DFT results

compound & symmetry & system & theory & remark & result & measured \\
\hline
rhombohedral Co$_{2}$AgAl$_{2}$ & R3m & neutral Al antisite on the Ag site ($\mathrm{Al_{Ag}}$), 35-atom supercell & r²SCAN & - & mean radial displacement of the defect's first coordination shell (positive outward) -0.016 angstrom; maximum host-atom displacement 0.033 angstrom & - \\
orthorhombic Ti$_{3}$AgCu$_{4}$ & Pmm2 & Au incorporated on the Ag sublattice ($\mathrm{Au_{Ag}}$), 1 in every 4 substituted & r²SCAN & - & lattice parameter along the a axis 2.653 angstrom; length of lattice vector b 8.967 angstrom; length of lattice vector c 4.742 angstrom; average distance from the impurity site to the 12 nearest atoms 2.726 angstrom; volume change per atom 0.048 % & - \\
monoclinic Pd$_{8}$Sn$_{3}$ & C2/m & - & r²SCAN+rVV10 & - & volume 16 A^3/atom & - \\
tetragonal SrAg$_{6}$Sn$_{2}$ & P4/mmm & Cu incorporated on the Ag sublattice ($\mathrm{Cu_{Ag}}$) (14-fold site), 1 in every 24 substituted & GGA-PBEsol & - & substitution energy E$_{sub}$ 0.2 eV & - \\
Ba3SiO5 & I4/mcm & - & vdW-DF3-opt1 & - & theoretical max. energy gap near E$_{F}$ 3.466 eV; theoretical occupied-unoccupied gap 3.466 eV & - \\
CaBi2F8 & I4/mmm & - & WC & doubtful & harmonic mean of the directional hole effective masses 2.322 m₀ & - \\
tetragonal BaGeP$_{2}$ & I$\bar{4}$2d & - & GGA-PBEsol & - & E$_{f}$ -0.6 eV/atom & - \\
L12 Mg$_{3}$In & Pm$\bar{3}$m & - & HSE12s & - & density of electronic states g(E) within roughly 0.4 eV on either side of the Fermi level 0.321 states/eV per atom & - \\
orthorhombic CsRbMg$_{4}$Hg$_{4}$As$_{6}$ & Fmmm & - & GGA-PBEsol & - & volume 26 A^3/atom & - \\
(11$\bar{2}$0) rhombohedral Na$_{4}$CdAs$_{2}$ surface & R$\bar{3}$m & 10.2 Å slab & r²SCAN & - & surface energy σ 0.4 J m-2 & - \\
rhombohedral CaPtF$_{6}$ & R$\bar{3}$ & - & HISS & doubtful: it relaxed to a cell whose proportions differ from the given one's by over 8% & theoretical max. energy gap near E$_{F}$ 6.281 eV; theoretical occupied-unoccupied gap 6.281 eV & - \\
monoclinic Ag$_{5}$Cu$_{4}$ & C2/m & Pt incorporated on the Ag sublattice ($\mathrm{Pt_{Ag}}$) (site 2 of 3), 1 in every 20 substituted & DFT-LDA & - & density of electronic states g(E) within roughly 0.4 eV on either side of the Fermi level 0.299 states/eV per atom & - \\
(100) orthorhombic MoNi$_{5}$ surface & Cmmm & 5.3 Å slab & GGA-PBEsol & - & density of electronic states g(E) within roughly 0.2 eV on either side of the Fermi level 1.351 states/eV per atom & - \\
MgPt3 & Pm-3m & (111) surface, 9.0 Å film & HSE & - & theoretical E$_{gap}$ 0.0 eV & - \\
orthorhombic Ag$_{2}$HgGeS$_{2}$Te$_{2}$ & Fmm2 & - & SevenNet-0 (machine-learned potential) & doubtful: it relaxed to a cell whose proportions differ from the given one's by over 8% & lowest optical phonon frequency at Γ (imaginary shown as negative) 10.09 cm^-1 & - \\
YNbAsO & P4/nmm & (100) surface, 9.8 Å film & HISS & - & density of electronic states g(E) within roughly 0.2 eV on either side of the Fermi level 0.323 states/eV per atom & - \\
hexagonal Hf$_{3}$Zr$_{3}$GaSb$_{2}$ & P$\bar{6}$2m & - & r²SCAN & - & density of electronic states g(E) within roughly 0.4 eV on either side of the Fermi level 0.377 states/eV per atom; Voigt–Reuss–Hill shear modulus 66.31 GPa; E$_{VRH}$ 168.7 GPa; elastic constant C$_{11}$ 221.7 GPa; elastic constant C$_{12}$ 84.68 GPa; elastic constant C$_{13}$ 86.16 GPa & - \\
(100) monoclinic PtPd$_{4}$Bi surface & C2/m & 9.3 Å slab & MS0 & - & density of electronic states g(E) within roughly 0.2 eV on either side of the Fermi level 0.759 states/eV per atom & - \\
rhombohedral CuGaSn$_{2}$O$_{6}$ & R3 & Hg incorporated on the Ga sublattice ($\mathrm{Hg_{Ga}}$), 1 in every 4 substituted & PET-OMAD-S (machine-learned potential) & - & substitution energy E$_{sub}$ 3.4 eV & - \\
(001) tetragonal YCo$_{4}$Sn$_{6}$ surface & I$\bar{4}$2m & 13.9 Å slab & HSE & - & work function 4.9 eV & - \\
wurtzite-derived MgGeN$_{2}$ & - & - & B1WC & - & theoretical max. energy gap near E$_{F}$ 4.044 eV; theoretical occupied-unoccupied gap 4.044 eV & MgGeN2 (Pna21): band gap = 4.28 eV (film, optical transmittance) \\
hexagonal HfTi$_{6}$SiC$_{4}$ & P$\bar{6}$m2 & Ag incorporated on the Ti sublattice ($\mathrm{Ag_{Ti}}$) (site 2 of 3), 1 in every 24 substituted & SCAN+rVV10 & - & density of electronic states g(E) within roughly 0.4 eV on either side of the Fermi level 0.434 states/eV per atom & - \\
In2B2As3Sb & Cm & - & GGA-PBEsol & - & lowest optical phonon frequency at Γ (imaginary shown as negative) 22.82 cm^-1 & - \\
monoclinic RhAgTe$_{4}$ & P2/m & - & r²SCAN & - & lattice parameter along the a axis 5.298 angstrom; length of lattice vector b 4.086 angstrom; length of lattice vector c 7.514 angstrom; mass density 7.362 g/cc; average nearest-neighbor distance 2.680 angstrom; lattice parameter β (conventional cell) 91.00 degrees & - \\
(11$\bar{2}$0) hexagonal CaLaPd$_{4}$Ga$_{2}$ surface & P$\bar{6}$m2 & 4.4 Å slab & r²SCAN & - & work function 3.3 eV & - \\
Cu3AgN4C4O4 & P-1 & - & rev-vdW-DF2 & doubtful & volume 14 A^3/atom & - \\
tetragonal CdSn$_{3}$Te$_{4}$ & P4/mmm & - & r²SCAN & - & density of electronic states g(E) within roughly 0.4 eV on either side of the Fermi level 0.151 states/eV per atom & - \\
tetragonal GeSiO$_{4}$ & P$\bar{4}$2$_{1}$m & - & r²SCAN & - & lattice parameter along the a axis 4.295 angstrom; length of lattice vector c 5.561 angstrom & - \\
RhPt2 & - & (001) film, about 12 Å thick, with Ir for the outermost Pt & MGGAC & - & work function 5.5 eV & - \\
monoclinic WB & C2/c & Br incorporated on the B sublattice ($\mathrm{Br_{B}}$), 1 in every 14 substituted & GGA-PBEsol & - & density of electronic states g(E) within roughly 0.4 eV on either side of the Fermi level 0.384 states/eV per atom & - \\
cubic NbNiCuAl & F$\bar{4}$3m & - & r²SCAN & - & E$_{f}$ -0.3 eV/atom & - \\
CuIn5Se8 & C2 & - & GGA-PBEsol & - & lattice parameter along the a axis 8.116 angstrom; length of lattice vector b 11.51 angstrom; length of lattice vector c 8.119 angstrom & - \\